{"formula": "triclinic Pt1 S8 Sn3", "sg": "P-1", "case": "Sb_S defect (site 1 of 4), on 1 of 16 sublattice sites", "xc": "optB88-vdW", "remark": "doubtful: the moment doesn't fit the electron count, so bands are partly filled on this k-mesh", "total spin moment per cell [μ_B]": 0.746, "largest local magnetic moment (spin contribution) [μ_B]": 0.150}
{"formula": "rhombohedral Bi1 Sb3 Se1 Te5", "sg": "R3m", "case": "N_Se defect, on 1 of 4 sublattice sites", "xc": "rev-vdW-DF2", "remark": "doubtful: it includes the strain energy of another functional's geometry", "energy of substitution [eV]": 2.68}
{"formula": "orthorhombic ordered Ta0.5Nb0.5As0.5P0.5", "sg": "Imm2", "case": "(100)-oriented surface, slab thickness = 10.0 Å", "xc": "LDA", "calculated band-gap energy [eV]": 0.00}
{"formula": "ScAlO3", "sg": "R3c", "xc": "PBEsol", "calculated lowest direct band-gap energy E_dir [eV]": 4.815}
{"formula": "trigonal As2 Ca1 Cd2", "sg": "P-3m1", "case": "(11-20)-oriented surface, slab thickness = 6.6 Å", "xc": "HSE06", "valence band maximum below the vacuum level [eV]": 4.64}
{"formula": "hexagonal ordered NiP0.5As0.5", "sg": "P-6m2", "xc": "PET-OMat-S (machine-learned potential)", "V/N [Å^3/atom]": 13.4}
{"formula": "trigonal Al3 Cu1 Pt1", "sg": "P3m1", "case": "with +2% equibiaxial strain applied parallel to (0001)", "xc": "PBE", "a-axis lattice constant [Å]": 4.325, "lattice constant c [Å]": 5.032}
{"formula": "orthorhombic Ge4 Si4 Ta1 Ti2 Zr1", "sg": "C222", "xc": "optB88-vdW", "calculated band-gap energy [eV]": 0.00}
{"formula": "Janus SnSSe", "sg": "P3m1", "case": "ultrathin sheet, 3-layer-thick film", "xc": "PBEsol+D3", "remark": "doubtful", "conduction band minimum below the vacuum level [eV]": 6.16}
{"formula": "hexagonal Li3Sb", "sg": "P6_3/mmc", "case": "(0001)-oriented surface, slab thickness = 16.7 Å", "xc": "r2SCAN", "remark": "doubtful: it includes the strain energy of another functional's geometry", "surface energy γ [J m-2]": 0.39}
{"formula": "orthorhombic Ba1 Si1", "sg": "Cmcm", "xc": "PBEsol", "formation energy from the elements [eV/atom]": -0.48, "expt.": "formation enthalpy = -100.2 kJ/mol (powder, Knudsen effusion vapour pressures)"}
{"formula": "cubic B6 Y1", "sg": "Pm-3m", "case": "neutral Y_i defect, yttrium-rich, 28 atoms/cell", "xc": "PBEsol", "remark": "doubtful: it includes the strain energy of another functional's geometry", "E_f [eV]": 3.66}
{"formula": "LiMg2", "sg": "P-3m1", "case": "(10-10) surface, 10.9 Å film", "xc": "PET-OMAD-S (machine-learned potential)", "surface energy γ [J m-2]": 0.60}
{"formula": "hcp In", "case": "Al_In defect, on 1 of 36 sublattice sites", "xc": "r2SCAN", "electronic density of states near the Fermi level (within about 0.4 eV) [states/eV per atom]": 0.463}
{"formula": "AuSbV2O7", "sg": "C2", "case": "Ti substituting for V, 16.7% Ti", "xc": "r2SCAN", "total spin moment per cell [μ_B]": 1, "largest local magnetic moment (spin contribution) [μ_B]": 0.208}
{"formula": "orthorhombic ordered Sn0.25Ge0.25Si0.5O2", "sg": "Immm", "xc": "r2SCAN", "a-axis lattice constant [Å]": 5.736, "b [Å]": 6.135, "lattice constant c [Å]": 6.298}